compound; space group; system; functional; remark; result; experiment
SnGe; Pmma; (001) surface, 18.5 Å film, hydrogen-capped; optPBE-vdW; -; electron work function 4.69 eV; -
GaAl₆As₆Sb; Cm; neutral H interstitial, 42-atom cell, μi = μi(pure element); PET-OMat-S+D3(BJ) (machine-learned potential); -; energy of formation 1.13 eV; -
Y₃Rh₃In₂; P6₃/mcm; -; r2SCAN; -; "lattice parameter a 8.160 Å; cell parameter along the c axis 5.884 Å"; -
Co2HfSi2; I4/mmm; Au substituting for Si, 1 in 10; r2SCAN; -; substitutional energy 2.64 eV; -
CaScAuTe₃(110); P2₁/m; t_film = 10.9 Å; HISS; doubtful: it includes the strain energy of another functional's geometry; surface formation energy 0.43 J/m²; -
Sc₅Ag₄Al; P4/mmm; neutral Ag monovacancy (14-fold site), periodic cell with 40 atoms; r2SCAN; -; electronic DOS in a window of about ±0.4 eV centered on the Fermi energy 0.811 states/eV per atom; -
BaSr₂Si₃O₉; R3m; -; SevenNet-l3i5+D3(BJ) (machine-learned potential); -; volume per atom 11.1 Å3/atom; -
AgCd2GaS4; I-42m; -; PET-OMAD-S (machine-learned potential); -; volume per atom 22.8 Å3/atom; AgCd2GaS4 (Pmn21): volume 23.30 Å³/atom (293 K, diffraction)
YPdNiIn; F4̄3m; -; PBEsol; -; "elastic stiffness constant C44 41.53 GPa; ν (Hill average) 0.360; vL (polycrystal) 4.377 km s⁻¹; polycrystalline shear wave velocity 2.050 km s⁻¹; Debye temperature derived from elastic moduli 263.7 K"; -
AgCuIn4; Cccm; neutral In vacancy (site 2 of 2), 36-atom cell; r2SCAN; -; "mean radial displacement of the defect's first coordination shell (positive outward) -0.057 Å; displacement d_max of the most displaced host atom 0.488 Å"; -
Cd3Zn3Se5Te; P3m1; Ga substituting for Zn (site 2 of 3), 1 in 12; HSE06; doubtful; "calculated widest gap in the density of states around EF 0.602 eV; cell spin magnetic moment 0.000 μB; largest single-site spin moment (m_max) 0.000 μB"; -
In2Ti2O7; C2/m; (110) surface, 5.2 Å film; WC; -; electron affinity (EA) 4.10 eV; -
Sr₂Ti₂Bi₂OF₂(100); I4/mmm; t_film = 4.1 Å; BEEF-vdW; doubtful: it includes the strain energy of another functional's geometry; surface formation energy 0.72 J/m²; -
CsBeCuS₂; Cmme; Mg substitutional on Be, 1 in every 8 substituted; PBEsol; -; substitutional energy -0.59 eV; -
ScAg₂In₄; P4/mmm; Cd substitutional on In, 1 in every 16 substituted; PBEsol; -; electronic DOS in a window of about ±0.4 eV centered on the Fermi energy 0.369 states/eV per atom; -
TaNb₄CN₄; I4mm; -; PBEsol; -; volume per atom 10.6 Å3/atom; -
ScIrO₄(010); P2₁/c; t_film = 7.6 Å; HSE06; doubtful; electron affinity (EA) 6.25 eV; -
Ta3Pt; Pm-3n; -; AM05; -; electronic DOS in a window of about ±0.4 eV centered on the Fermi energy 0.980 states/eV per atom; -
MnPd₄Al₅(110); P4/mmm; t_film = 8.5 Å; LDA; -; "electronic DOS in a window of about ±0.2 eV centered on the Fermi energy 0.480 states/eV per atom; spin polarisation near the Fermi level -17.92 %; largest single-site spin moment (m_max) 3.059 μB"; -
Au5Ag; P4/mmm; Pt substituting for Ag, 1 in 4; HSE06; -; electronic DOS in a window of about ±0.4 eV centered on the Fermi energy 0.235 states/eV per atom; -
PtCu₃Al; R3m; neutral Cu monovacancy (next to 3 Al, 6 Cu and 3 Pt), periodic cell with 35 atoms; r2SCAN+SOC; -; electronic DOS in a window of about ±0.4 eV centered on the Fermi energy 0.386 states/eV per atom; -
CuAg₅As₂S₈; C2; -; WC; -; electron effective mass 0.09 m₀; -
HfPd₁₂In₃; P4/mmm; Pt substitutional on Pd (site 2 of 5), 1 in every 24 substituted; PBEsol; -; electronic DOS in a window of about ±0.4 eV centered on the Fermi energy 0.649 states/eV per atom; -
Ti2VSi2Ge; Cmmm; -; optPBE-vdW; -; electronic DOS in a window of about ±0.2 eV centered on the Fermi energy 0.634 states/eV per atom; -
TiSnPtS₆; R3; two-dimensional structure, 4 layers thick; LDA; doubtful: the cells may differ in a second way, such as a distortion that only some of them made, so their differences needn't come from the stated change; electron affinity (EA) 5.97 eV; -
Ba2Nb5O9; P4/mmm; Cd substituting for Nb (5-fold site), 1 in 10; HSE06; -; electronic DOS in a window of about ±0.4 eV centered on the Fermi energy 0.145 states/eV per atom; -
InGeS₃; P3̄1m; -; r2SCAN+D3(BJ); -; volume per atom 22.5 Å3/atom; -
Rh2AgZn3; P4/mmm; -; SevenNet-0 (machine-learned potential); -; "elastic stiffness constant C44 34.46 GPa; ν (Hill average) 0.400; vL (polycrystal) 3.880 km s⁻¹; polycrystalline shear wave velocity 1.583 km s⁻¹; Debye temperature derived from elastic moduli 217.4 K"; -
Rb3ZnH5; I4/mcm; Sb substituting for Zn, 1 in 4; HSE06; doubtful; calculated widest gap in the density of states around EF 1.357 eV; -
MgTi₄InN₂(112̄0); P6̄m2; t_film = 6.1 Å; HSE06; -; calculated band gap 0.00 eV; -
Ti₄Pt₄Ge₃Si; R3m; Ag substitutional on Pt (site 4 of 4), 1 in every 12 substituted; PBEsol; -; "cell spin magnetic moment 0.970 μB; largest single-site spin moment (m_max) 0.134 μB"; -
W₂Mo₂CrC₅; Amm2; B substitutional on C (site 4 of 5), 1 in every 25 substituted; HSE06; -; electronic DOS in a window of about ±0.4 eV centered on the Fermi energy 0.174 states/eV per atom; -